How well do first-principles methods describe Ce2NBr3 (I41/a)?

### Volume
| source | value | notes |
|---|---|---|
| measured | 26.93 Å³/atom | diffraction |
| r²SCAN+U | 27.48 Å³/atom | calculated |